Computed values

We ran MACE-MPA-0 (machine-learned potential) on BaSrCa2As2O (I4mm, No. 107) and found that its average volume per atom is 26.3 Å^3/atom.
We ran DFT-r2SCAN on IrRh3 (Pm-3m, No. 221) and found that its average volume per atom is 13.8 Å^3/atom.
We ran rev-vdW-DF2 on FeBe3 (P4/mmm, No. 123) (-0.8% uniaxial strain along [110]) (remark: not the ground state) and found that its average volume per atom is 8.3 Å^3/atom.
We ran DFT-r2SCAN on Al4NSb3 (I-42m, No. 121) (+4.5% uniaxial strain along [110]) and found that its average volume per atom is 23.3 Å^3/atom.
We ran EAM (force field) on CuAg (P-3m1, No. 164) and found that its average volume per atom is 14.9 Å^3/atom.
When RuAl (P2/m) is calculated with r²SCAN+SOC, the average volume per atom is 13.7 Å^3/atom. Measurements on RuAl (Pm-3m) find a volume of 13.39 Å³/atom (diffraction).
When Cr3Si (Fm-3m, No. 225) is calculated with DFT-r2SCAN (remark: doubtful), the average volume per atom is 12.1 Å^3/atom. As measured, Cr3Si (Pm-3n) has a volume of 11.81 Å³/atom (diffraction).
We ran MEAM (force field) on L12 Ti3Al and found that its average volume per atom is 17.0 Å^3/atom. In the lab, Ti3Al (P63/mmc) shows a volume of 16.72 Å³/atom (300 K, diffraction).
When Li2CdSiSe3Te (Cm) is calculated with DFT-PBEsol, the average volume per atom is 24.8 Å^3/atom.
When AgLa2C3O9F (P-6m2, No. 187) is calculated with DFT-PBEsol, the average volume per atom is 12.2 Å^3/atom.
When Sb2S2Se (R-3m, No. 166) is calculated with HSE06+D3, the average volume per atom is 25.3 Å^3/atom.
When Ba2HfSe4 (I4/mmm, No. 139) (+1% biaxial strain in the (001) plane) is calculated with DFT-PBEsol, the average volume per atom is 30.8 Å^3/atom.
We ran GFN1-xTB (tight binding) on GeSiC2 (R3m, No. 160) (at 20 GPa) and found that its average volume per atom is 11.1 Å^3/atom.
When Ga2NP (P3m1, No. 156) is calculated with HISS, the average volume per atom is 15.3 Å^3/atom.
When Cu2Au2Ag (C2/c, No. 15) (-0.75% biaxial strain in the (001) plane) is calculated with DFT-r2SCAN, the average volume per atom is 15.1 Å^3/atom.
When ZrAuZn2 (F-43m, No. 216) is calculated with DFT-r2SCAN, the average volume per atom is 16.9 Å^3/atom.
When 2H-TaSe2 (+0.8% uniaxial strain along [1-100]) is calculated with rev-vdW-DF2, the average volume per atom is 22.7 Å^3/atom. As measured, unstrained TaSe2 (P63/mmc) has a volume of 21.58 Å³/atom (diffraction).
When AlHf4N4 (I4/m, No. 87) (at 8 GPa) is calculated with GAM, the average volume per atom is 12.0 Å^3/atom.
We ran SevenNet-l3i5 (machine-learned potential) on Be2Al2Si2P5N (P1, No. 1) (-2.4% uniaxial strain along [100]) and found that its average volume per atom is 15.8 Å^3/atom.
We ran LAK on CsKSb2SSe3 (P1) and found that its average volume per atom is 37.4 Å^3/atom.
We ran DFT-HSE06 on NbNi3Al4 (Pm, No. 6) and found that its average volume per atom is 13.4 Å^3/atom.
When 4H-Au (P63/mmc) is calculated with TM, the average volume per atom is 17.1 Å^3/atom. As measured, Au (Fm-3m) has a volume of 16.96 Å³/atom (diffraction).
When Sr3VAsO8 (R3m, No. 160) is calculated with SevenNet-0 (machine-learned potential), the average volume per atom is 14.6 Å^3/atom.
We ran DFT-HSE06 on ScMnRhPt (F-43m, No. 216) and found that its average volume per atom is 15.9 Å^3/atom.
We ran MACE-MPA-0 (machine-learned potential) on Co2PdPt5 (I4/mmm, No. 139) (+2.4% uniaxial strain along [001]) and found that its average volume per atom is 14.8 Å^3/atom.
We ran PET-OMat-S (machine-learned potential) on Zr4W (P-1, No. 2) and found that its average volume per atom is 21.6 Å^3/atom.
When Mg2HgZn5Se8 (P3m1, No. 156) is calculated with r²SCAN+rVV10, the average volume per atom is 24.1 Å^3/atom.
We ran PET-OMAD-S (machine-learned potential) on HfZrO4 (P-4m2, No. 115) and found that its average volume per atom is 11.0 Å^3/atom.
When SnB2TiSe6 (R-3) is calculated with DFT-r2SCAN, the average volume per atom is 23.4 Å^3/atom.
We ran PET-OMat-S (machine-learned potential) on WNbRuNi (P-1, No. 2) and found that its average volume per atom is 14.7 Å^3/atom.
We ran PET-OMat-S (machine-learned potential) on BaCaAs12 (Pm, No. 6) and found that its average volume per atom is 25.4 Å^3/atom.
We ran CHGNet 0.3.0 (machine-learned potential) on BaPt2Zn2 (I4/mmm, No. 139) (at 1 GPa) and found that its average volume per atom is 21.2 Å^3/atom.